Computed values

[HSE] Be2Zn5S7 (R3m), +1% biaxial strain in the (0001) plane: calculated lowest direct band-gap energy E_dir = 3.683 eV, hole effective mass (harmonic mean over directions) = 0.556 mₑ, strain energy Es = 1.826 meV per atom, mean in-plane normal stress in the tension-positive convention = 1.572 GPa
[rVV10] C7H3ClN2O2 (P-1), at 4.5 GPa (remark: doubtful: the cell isn't fully relaxed): calculated lowest direct band-gap energy E_dir = 2.234 eV
[LDA (VWN)] ordered Si0.5Ge0.5 (#91): calculated lowest direct band-gap energy E_dir = 0.356 eV
[HSE06+D3] C4Cl3CoO4Si (#146), +0.75% uniaxial strain along [11-20]: calculated lowest direct band-gap energy E_dir = 5.438 eV, strain energy Es = -0.004 meV per atom, axial stress under uniaxial loading (tensile positive) = 0.052 GPa
[HSE03] Cd2S3SeZn2 (#156), on the lattice of Mg2Zn2S3Se: calculated lowest direct band-gap energy E_dir = 2.329 eV
[r²SCAN+rVV10] Pb2SSe7Sn6 (#8), -1% biaxial strain in the (010) plane: calculated lowest direct band-gap energy E_dir = 0.891 eV
[rev-vdW-DF2] C2N2Te3 (#62): calculated lowest direct band-gap energy E_dir = 1.502 eV
[HSEsol] chalcopyrite As2SiZn (#122), -2.4% biaxial strain in the (110) plane: calculated lowest direct band-gap energy E_dir = 1.412 eV [measured: unstrained As2SiZn (chalcopyrite, I-42d): smallest direct gap = 2.13 eV (298 K)]
[WC] Ca2SrTe3 (#164): calculated lowest direct band-gap energy E_dir = 2.417 eV
[DD-RSH-CAM] SrZrSbAsO8 (Cm): calculated lowest direct band-gap energy E_dir = 6.913 eV
[MS-PBEl] I6MgSn2 (#12), on the lattice of MgGe2I6: calculated lowest direct band-gap energy E_dir = 2.112 eV
[r²SCAN50] S2Te (#19): calculated lowest direct band-gap energy E_dir = 3.852 eV
[M06-2X] FNbO3Tl2 (#107): calculated lowest direct band-gap energy E_dir = 6.373 eV
[PBEsol+SOC] Al5As6Ga (#25), at 0.5 GPa: calculated lowest direct band-gap energy E_dir = 1.207 eV
[HSE12] C54 Al2Ru: calculated lowest direct band-gap energy E_dir = 1.921 eV
[r²SCAN+rVV10] Ge2H4O2SSe (#7): calculated lowest direct band-gap energy E_dir = 2.883 eV
[HSE06+D3(BJ)] HfPt2S2Se4 (#164), on the lattice of TiPt2S2Se4: calculated lowest direct band-gap energy E_dir = 1.138 eV
[HSE] Pb4S5Sn (#166): calculated lowest direct band-gap energy E_dir = 0.618 eV
[DD-r²SCANH] SrZrSeO6 (P312): calculated lowest direct band-gap energy E_dir = 5.133 eV
[M06-HF] Ga2InSe2Te (#156), at 2 GPa: calculated lowest direct band-gap energy E_dir = 5.443 eV
[WC] orthorhombic FeSi2: calculated lowest direct band-gap energy E_dir = 0.798 eV [measured: smallest direct gap = 0.89 eV (beta-FeSi2, single crystal, 80 K, photoconductivity)]
[HSE] AgGa2PSe2 (#119), +1% biaxial strain in the (001) plane: calculated lowest direct band-gap energy E_dir = 1.255 eV, strain energy Es = 1.246 meV per atom, mean in-plane normal stress in the tension-positive convention = 0.873 GPa
[HSE] scheelite-type LuO4V, +0.8% uniaxial strain along [100]: calculated lowest direct band-gap energy E_dir = 4.104 eV [measured: unstrained LuO4V (I41/amd): band gap = 3.87 eV (luminescence excitation spectra)]
[HSE06+D3] C6H2F4O2 (#14): calculated lowest direct band-gap energy E_dir = 4.332 eV